[PBEsol0] In2SbAs in P3m1, 1 + 1 superlattice: computed band gap = 0.65 eV; vs experiment: InAs0.50Sb0.50 (alloy, zinc blende, F-43m): band gap = 0.11 eV (film, 5 K, magneto-infrared transmission)
[r²SCAN] rhombohedral HfTaCN in #160: computed band gap = 0.00 eV